DFT results

Compound, Symmetry, Case, Functional, Remark, Average volume per atom [Å3/atom], expt.
LaBiAl2O6, No. 155, +1.5% (0001) biaxial strain, PBE, -, 11, -
HfTiMoN3, No. 156, -3% (11-20) biaxial strain, PBEsol, -, 10, -
LiZnC12, No. 191, -, PBE, doubtful: it relaxed to a cell whose proportions differ from the given one's by over 8%, 13, -
ZrGeO4, P21/c, -, PBEsol, -, 11, ZrGeO4 (I41/a): volume 10.41 Å³/atom (diffraction)
PbTe, No. 194, -, BLYP, -, 47, PbTe (Fm-3m): volume 33.90 Å³/atom (diffraction)
CsHgBr3, Pm-3m, -1% uniaxial strain along [111], PBEsol, -, 34, unstrained CsHgBr3 (Pm-3m): volume 38.42 Å³/atom (diffraction)
CuSnO2, P4mm, -1.5% biaxial strain in the (001) plane, rev-vdW-DF2, -, 16, -
ordered Sn0.5Si4.5C, No. 143, -2% (0001) biaxial strain, PBE, -, 17, -
SiZrO4, No. 119, -, SevenNet-l3i5 (machine-learned potential), -, 12, SiZrO4 (I41/amd): volume 10.94 Å³/atom (diffraction)
BaSrZr2O6, No. 225, -, PBEsol, -, 14, -
ThCu2Sn2, No. 129, -, r²SCAN+SOC, -, 21, -
NbHfS4, No. 10, external pressure of 1 GPa, LDA, -, 19, -
GeWO5, No. 107, external pressure of 4 GPa, MACE-MPA-0 (machine-learned potential), -, 16, -
Mg3CdZn2S6, No. 6, -, vdW-DF-cx, -, 22, -
CoCuAl2, R3m, +1% biaxial strain in the (10-10) plane, MACE-MPA-0 (machine-learned potential), -, 13, -
K2Co2Nb4O13, C2/m, -, PBE+U, -, 14, -
ordered Sr0.5Ca0.5O, No. 166, -1.2% [0001] uniaxial strain, PBE, -, 16, -
ordered In0.625Sc0.375N, No. 35, +1.5% (010) biaxial strain, PBEsol, -, 15, -
NaLiW2O4, No. 12, +4.5% [010] uniaxial strain, PBEsol, -, 10, -
Ba2ZrTiO6, No. 123, +1.2% (001) biaxial strain, MACE-MPA-0 (machine-learned potential), -, 14, -
NbWMoSi6, No. 44, -, r²SCAN, -, 14, -
Ni4N, Pm-3m, -, vdW-DF-C09, -, 10, -
TiTaCN, No. 160, -, PBEsol, -, 10, -
Na2ZrWS4, No. 187, +0.5% (11-20) biaxial strain, PET-OMAD-S (machine-learned potential), -, 18, -